## monoclinic ordered TiGe$_{0.5}$Si$_{0.5}$O$_{4}$ (space group C2/m)
SevenNet-0 (machine-learned potential) results
cell volume per atom: 9.8 Å³ per atom

## tetragonal O5 Ru1 W1 (space group I4mm), +0.75% [100]/[001] shear strain
PBEsol results
mean nearest-neighbour (NN) spacing: 1.846 angstrom
d$_{min}$(W–first shell): 1.794 angstrom
distance from W to its farthest first-shell neighbor: 1.866 angstrom

## trigonal ordered In$_{0.5}$Ga$_{0.5}$S$_{0.25}$Se$_{0.75}$ (space group P3m1)
HSE06 results
computed bandgap: 1.23 eV

## wurtzite SiGe (space group P63mc), -1.2% uniaxial strain along [11-20]
PBEsol results
remark: without LO-TO splitting
top zone-centre optical mode: 409 cm⁻¹
expt.: Si0.5Ge0.5 (diamond-type random alloy, Fd-3m): highest zone-centre phonon = 490 cm⁻¹ (film, 300 K, Raman scattering)